Simulation summary

LDA gives PdPtTe2 in C2/m a DOS near E<sub>F</sub> (about ±0.2 eV) of 0.523 states/eV per atom. LDA predicts that Sn1 Te1 in Cmcm (ε_[100] = -1%, uniaxial) (remark: doubtful) has a DOS near E<sub>F</sub> (about ±0.2 eV) of 0.032 states/eV per atom. LDA predicts that Ga2 Ge2 Te5 in P-3m1 (biaxially strained by -1% in the (0001) plane) (remark: doubtful) has a DOS near E<sub>F</sub> (about ±0.2 eV) of 0.397 states/eV per atom and a strain-induced change in total energy of 1.575 meV atom⁻¹. r2SCAN predicts that Ti3Cu2Al2 in I4mm (-1.5% biaxial strain in the (001) plane) has a DOS near E<sub>F</sub> (about ±0.2 eV) of 0.658 states/eV per atom, a strain-induced change in total energy of 3.754 meV atom⁻¹ and a mean biaxial stress (tension positive) of -2.447 GPa. PBE predicts that fcc Ru has a DOS near E<sub>F</sub> (about ±0.2 eV) of 1.113 states/eV per atom and an energy relative to hcp of 120.5 meV atom⁻¹. LDA gives 211 MAX phase Nb<sub>2</sub>CAl a DOS near E<sub>F</sub> (about ±0.2 eV) of 0.405 states/eV per atom. PBEsol gives Fe2 Th1 in Fd-3m (spin polarisation off) a DOS near E<sub>F</sub> (about ±0.2 eV) of 1.898 states/eV per atom and an E − E<sub>FM</sub> (reference started ferromagnetic) of 110.5 meV per Fe atom. r2SCAN predicts that Na2CdPb in F-43m has a DOS near E<sub>F</sub> (about ±0.2 eV) of 0.115 states/eV per atom. PBE gives a sheet of Hf2 Se6 V1 (both in-plane lattice constants changed by +1%) a DOS near E<sub>F</sub> (about ±0.2 eV) of 0.546 states/eV per atom, a spin polarisation of the electronic states near the Fermi level of 84.62 %, a highest spin moment of any atom of 1.254 μB, a strain-induced change in total energy of 1.726 meV atom⁻¹ and a mean normal membrane stress (tension positive) of 0.707 N/m. r2SCAN+D4 predicts that Cs2LiGaI6 in P4/mmm has a DOS near E<sub>F</sub> (about ±0.2 eV) of 0.200 states/eV per atom. WC gives a sheet of Mo1 S4 Ta1 a DOS near E<sub>F</sub> (about ±0.2 eV) of 0.437 states/eV per atom. PBE+D3(BJ) predicts that Mo1 S2 Ta1 Te2 in P3m1 (3 GPa) has a DOS near E<sub>F</sub> (about ±0.2 eV) of 0.666 states/eV per atom. r2SCAN gives LiPt2Sn in P63/mmc (+1.5% biaxial strain in the (0001) plane, other dimensions held) (remark: doubtful) a DOS near E<sub>F</sub> (about ±0.2 eV) of 0.362 states/eV per atom. AM05 predicts that rock-salt VC in Fm-3m has a DOS near E<sub>F</sub> (about ±0.2 eV) of 0.557 states/eV per atom and a Fermi velocity averaged over the Fermi surface of 4.740 10⁵ m/s. r2SCAN predicts that Au2 P1 Sb1 Si1 in Amm2 has a DOS near E<sub>F</sub> (about ±0.2 eV) of 0.364 states/eV per atom. LDA predicts that Cu2Ge2Se3Te in Pm has a DOS near E<sub>F</sub> (about ±0.2 eV) of 0.440 states/eV per atom. PBE gives a sheet of Nb2S3Se (+2.4% biaxial strain in its plane) a DOS near E<sub>F</sub> (about ±0.2 eV) of 0.905 states/eV per atom, a strain-induced change in total energy of 15.27 meV atom⁻¹ and a mean normal membrane stress (tension positive) of 2.919 N/m. PBEsol gives ordered W<sub>0.5</sub>Mo<sub>0.5</sub>Se<sub>3</sub> in P4mm (remark: doubtful) a DOS near E<sub>F</sub> (about ±0.2 eV) of 0.333 states/eV per atom. PBEsol gives Co1 Ga5 Y1 in P4/mmm a DOS near E<sub>F</sub> (about ±0.2 eV) of 0.300 states/eV per atom. optB88-vdW predicts that Al5 As2 N3 in I-4m2 has a DOS near E<sub>F</sub> (about ±0.2 eV) of 0.204 states/eV per atom. SCAN gives C2 N2 Nb3 Ta1 in I4/mmm (biaxially strained by -1% in the (001) plane) a DOS near E<sub>F</sub> (about ±0.2 eV) of 0.392 states/eV per atom. optB88-vdW gives Sr2NbTiO6 in I4/m a DOS near E<sub>F</sub> (about ±0.2 eV) of 0.217 states/eV per atom. PW91 predicts that Co3 Fe5 Ni2 in Cmmm has a DOS near E<sub>F</sub> (about ±0.2 eV) of 1.102 states/eV per atom, a spin polarisation of the electronic states near the Fermi level of -39.20 % and a highest spin moment of any atom of 2.537 μB. r2SCAN gives Au1 Ge1 Sc1 in P6<sub>3</sub>mc (+3% biaxial strain parallel to (11-20), zero out-of-plane strain) (remark: doubtful: the average over energy may be far from the value at the Fermi level itself, and can even change the other way) a DOS near E<sub>F</sub> (about ±0.2 eV) of 0.349 states/eV per atom. r2SCAN+SOC predicts that NbAg2 in I4/mmm (at 9 GPa) has a DOS near E<sub>F</sub> (about ±0.2 eV) of 0.607 states/eV per atom and a Fermi velocity averaged over the Fermi surface of 6.051 10⁵ m/s. PBEsol predicts that Ag1 Cu4 Ni1 in Pm has a DOS near E<sub>F</sub> (about ±0.2 eV) of 0.388 states/eV per atom. r2SCAN gives C1 Hf3 N3 Ti1 in P4mm a DOS near E<sub>F</sub> (about ±0.2 eV) of 0.309 states/eV per atom. WC predicts that MgAl in P-6m2 (remark: doubtful: the k-mesh, or the interpolation on it, may be too coarse) has a DOS near E<sub>F</sub> (about ±0.2 eV) of 0.463 states/eV per atom and a Fermi velocity averaged over the Fermi surface of 11.23 10⁵ m/s. PBEsol gives a sheet of Cd1 S3 Sn1 (both in-plane lattice constants changed by -0.75%) a DOS near E<sub>F</sub> (about ±0.2 eV) of 0.321 states/eV per atom. PBEsol gives Ag1 Al2 Co1 in P4/mmm (+2% strain along [001], no Poisson relaxation) a DOS near E<sub>F</sub> (about ±0.2 eV) of 0.351 states/eV per atom, a Fermi velocity averaged over the Fermi surface of 5.883 10⁵ m/s, a spin polarisation of the electronic states near the Fermi level of 5.17 % and a highest spin moment of any atom of 0.496 μB. In the lab, Fe1 Pt1 (P4/mmm) shows an ordered moment of 2.8 μB (for Fe). PBE gives Fe1 Pt1 in R-3m a DOS near E<sub>F</sub> (about ±0.2 eV) of 0.813 states/eV per atom, a Fermi velocity averaged over the Fermi surface of 4.254 10⁵ m/s, a spin polarisation of the electronic states near the Fermi level of -54.92 % and a highest spin moment of any atom of 2.890 μB. r2SCAN predicts that CdAl3 in P-6m2 (remark: doubtful) has a DOS near E<sub>F</sub> (about ±0.2 eV) of 0.295 states/eV per atom and a Fermi velocity averaged over the Fermi surface of 11.30 10⁵ m/s.